DFT results

GeSi7 [#215] was studied in r²SCAN, where its isotropic shear modulus μ (Hill approximation) equals 67.77 GPa, its Young's modulus E in the Hill approximation equals 164.1 GPa, its single-crystal elastic constant C11 equals 163.6 GPa, its single-crystal elastic constant C12 equals 59.80 GPa and its single-crystal elastic constant C44 equals 81.00 GPa.
Within MACE-MPA-0 (machine-learned potential), InAlSe3 [#12] is found to have an isotropic shear modulus μ (Hill approximation) of 17.22 GPa and a Young's modulus E in the Hill approximation of 45.87 GPa.
Within GGA-PBEsol, NaAlGe [F-43m] is found to have an isotropic shear modulus μ (Hill approximation) of 33.58 GPa, a Young's modulus E in the Hill approximation of 81.74 GPa, a single-crystal elastic constant C11 of 104.8 GPa, a single-crystal elastic constant C12 of 19.80 GPa and a single-crystal elastic constant C44 of 28.66 GPa.
Within PET-OMat-S (machine-learned potential), InAlAsBi [Pmm2] is found to have an isotropic shear modulus μ (Hill approximation) of 21.07 GPa, a Young's modulus E in the Hill approximation of 54.39 GPa, a Hill-averaged Poisson ratio of 0.291, an isotropic aggregate V_P of 3.554 km/s, an aggregate shear-wave velocity V_S of 1.931 km/s and a θ_D from elastic constants of 203.6 K.
Within PET-OMat-S (machine-learned potential), Mg3S2Se [P3m1] (at 3 GPa) is found to have an isotropic shear modulus μ (Hill approximation) of 16.15 GPa, a Young's modulus E in the Hill approximation of 44.64 GPa, a single-crystal elastic constant C11 of 90.02 GPa, a single-crystal elastic constant C12 of 51.77 GPa, a single-crystal elastic constant C13 of 46.44 GPa and a single-crystal elastic constant C33 of 97.07 GPa.
Co2PtPd [P4mm] was studied in EAM (force field), where its isotropic shear modulus μ (Hill approximation) equals 65.57 GPa, its Young's modulus E in the Hill approximation equals 178.1 GPa, its single-crystal elastic constant C11 equals 315.9 GPa, its single-crystal elastic constant C12 equals 135.4 GPa, its single-crystal elastic constant C13 equals 185.3 GPa and its single-crystal elastic constant C33 equals 239.1 GPa.
WO3 [#221] was studied in r²SCAN, where its isotropic shear modulus μ (Hill approximation) equals 135.9 GPa, its Young's modulus E in the Hill approximation equals 346.4 GPa, its single-crystal elastic constant C11 equals 663.0 GPa, its single-crystal elastic constant C12 equals 51.73 GPa and its single-crystal elastic constant C44 equals 73.49 GPa.
Within MACE-MPA-0 (machine-learned potential), ScGa2AlO6 [R3] is found to have an isotropic shear modulus μ (Hill approximation) of 84.66 GPa, a Young's modulus E in the Hill approximation of 220.3 GPa, a single-crystal elastic constant C11 of 347.3 GPa, a single-crystal elastic constant C12 of 159.6 GPa, a single-crystal elastic constant C13 of 103.6 GPa and a single-crystal elastic constant C33 of 266.4 GPa.
Al4As3Sb [#156] was studied in SevenNet-l3i5+D3(BJ) (machine-learned potential), where its isotropic shear modulus μ (Hill approximation) equals 26.43 GPa, its Young's modulus E in the Hill approximation equals 69.72 GPa, its single-crystal elastic constant C11 equals 100.4 GPa, its single-crystal elastic constant C12 equals 46.98 GPa, its single-crystal elastic constant C13 equals 42.01 GPa and its single-crystal elastic constant C33 equals 115.0 GPa.
Within PET-OMAD-S+D3(BJ) (machine-learned potential), ScIn3Ga2P6 [#8] is found to have an isotropic shear modulus μ (Hill approximation) of 24.04 GPa, a Young's modulus E in the Hill approximation of 64.88 GPa, a Hill-averaged Poisson ratio of 0.349, an isotropic aggregate V_P of 4.907 km/s, an aggregate shear-wave velocity V_S of 2.361 km/s and a θ_D from elastic constants of 278.2 K.
Experiment gives FeSi (P213) a shear modulus of 116.5 GPa (ultrasonic interferometry with synchrotron X-rays) and a Young's modulus of 312 GPa (polycrystal, 273 K, flexural resonance). Within WC, FeSi [Pm-3m] is found to have an isotropic shear modulus μ (Hill approximation) of 123.4 GPa, a Young's modulus E in the Hill approximation of 318.2 GPa, an E − E(P213) of 10.08 meV per atom, a Hill-averaged Poisson ratio of 0.289, an isotropic aggregate V_P of 7.845 km/s and an aggregate shear-wave velocity V_S of 4.274 km/s.
YScInN3 [#107] was studied in MACE-MPA-0 (machine-learned potential), where its isotropic shear modulus μ (Hill approximation) equals 93.73 GPa, its Young's modulus E in the Hill approximation equals 231.3 GPa, its single-crystal elastic constant C11 equals 330.6 GPa, its single-crystal elastic constant C12 equals 68.30 GPa, its single-crystal elastic constant C13 equals 101.4 GPa and its single-crystal elastic constant C33 equals 160.9 GPa.
Y4PTe3 [#221] was studied in SevenNet-l3i5 (machine-learned potential), where its isotropic shear modulus μ (Hill approximation) equals 23.41 GPa, its Young's modulus E in the Hill approximation equals 62.72 GPa, its single-crystal elastic constant C11 equals 149.5 GPa, its single-crystal elastic constant C12 equals 22.99 GPa and its single-crystal elastic constant C44 equals 10.22 GPa.
When GaP (F-43m) is measured, the shear modulus is 56 GPa (polycrystal, 298 K) and the Young's modulus is 142 GPa. GaP [P-6m2] was studied in r²SCAN+rVV10, where its isotropic shear modulus μ (Hill approximation) equals 26.84 GPa, its Young's modulus E in the Hill approximation equals 66.87 GPa, its single-crystal elastic constant C11 equals 223.0 GPa, its single-crystal elastic constant C12 equals 90.83 GPa and its single-crystal elastic constant C13 equals 8.79 GPa.
Within SevenNet-0 (machine-learned potential), RuIrGeSi [#31] is found to have an isotropic shear modulus μ (Hill approximation) of 46.92 GPa, a Young's modulus E in the Hill approximation of 128.7 GPa, a Hill-averaged Poisson ratio of 0.372, an isotropic aggregate V_P of 4.544 km/s, an aggregate shear-wave velocity V_S of 2.052 km/s and a θ_D from elastic constants of 281.4 K.
Within MACE-MPA-0 (machine-learned potential), MgCo4O5 [I-4] is found to have an isotropic shear modulus μ (Hill approximation) of 53.42 GPa, a Young's modulus E in the Hill approximation of 144.2 GPa, a single-crystal elastic constant C11 of 216.4 GPa, a single-crystal elastic constant C12 of 122.5 GPa, a single-crystal elastic constant C13 of 142.0 GPa and a single-crystal elastic constant C33 of 196.6 GPa.
MnRuCo2Sn2 [#164] was studied in PET-OMat-S (machine-learned potential), where its isotropic shear modulus μ (Hill approximation) equals 64.27 GPa, its Young's modulus E in the Hill approximation equals 170.1 GPa, its single-crystal elastic constant C11 equals 273.6 GPa, its single-crystal elastic constant C12 equals 114.4 GPa, its single-crystal elastic constant C13 equals 109.0 GPa and its single-crystal elastic constant C33 equals 237.6 GPa.
Experimentally, CdSe (F-43m) has a Young's modulus of 53 GPa (film, on GaSb (211)B substrate, nanoindentation). Experimentally, CdSe (P63mc) has a shear modulus of 15.3 GPa. zinc-blende CdSe [F-43m] was studied in r²SCAN+D4, where its isotropic shear modulus μ (Hill approximation) equals 14.94 GPa, its Young's modulus E in the Hill approximation equals 40.98 GPa, its single-crystal elastic constant C11 equals 64.23 GPa, its single-crystal elastic constant C12 equals 47.76 GPa and its single-crystal elastic constant C44 equals 22.24 GPa.
Within Stillinger-Weber (force field), HgCd2SeTe2 [#44] is found to have an isotropic shear modulus μ (Hill approximation) of 19.95 GPa, a Young's modulus E in the Hill approximation of 52.22 GPa, a Hill-averaged Poisson ratio of 0.309, an isotropic aggregate V_P of 3.305 km/s, an aggregate shear-wave velocity V_S of 1.738 km/s and a θ_D from elastic constants of 182.6 K.
Within MACE-MPA-0 (machine-learned potential), Ru6AgNi [#187] is found to have an isotropic shear modulus μ (Hill approximation) of 110.9 GPa, a Young's modulus E in the Hill approximation of 292.5 GPa, a single-crystal elastic constant C11 of 438.7 GPa, a single-crystal elastic constant C12 of 194.4 GPa, a single-crystal elastic constant C13 of 176.9 GPa and a single-crystal elastic constant C33 of 448.7 GPa.
Within MACE-MPA-0 (machine-learned potential), MnPdNi6 [#123] is found to have an isotropic shear modulus μ (Hill approximation) of 88.58 GPa, a Young's modulus E in the Hill approximation of 229.0 GPa, a single-crystal elastic constant C11 of 262.5 GPa, a single-crystal elastic constant C12 of 148.7 GPa, a single-crystal elastic constant C13 of 145.3 GPa and a single-crystal elastic constant C33 of 252.2 GPa.
Within MACE-MPA-0 (machine-learned potential), Sr2LaTaN4 [#12] is found to have an isotropic shear modulus μ (Hill approximation) of 78.42 GPa, a Young's modulus E in the Hill approximation of 192.1 GPa, a Hill-averaged Poisson ratio of 0.225, an isotropic aggregate V_P of 5.533 km/s, an aggregate shear-wave velocity V_S of 3.296 km/s and a θ_D from elastic constants of 432.5 K.
Within MACE-MPA-0 (machine-learned potential), Lu2AsBi [#166] is found to have an isotropic shear modulus μ (Hill approximation) of 36.63 GPa, a Young's modulus E in the Hill approximation of 92.60 GPa, a single-crystal elastic constant C11 of 104.2 GPa, a single-crystal elastic constant C12 of 35.61 GPa, a single-crystal elastic constant C13 of 50.88 GPa and a single-crystal elastic constant C33 of 107.8 GPa.
Within PBE+D4, InAl2As3 [#156] is found to have an isotropic shear modulus μ (Hill approximation) of 34.89 GPa, a Young's modulus E in the Hill approximation of 88.96 GPa, a single-crystal elastic constant C11 of 118.7 GPa, a single-crystal elastic constant C12 of 42.14 GPa and a single-crystal elastic constant C13 of 35.26 GPa.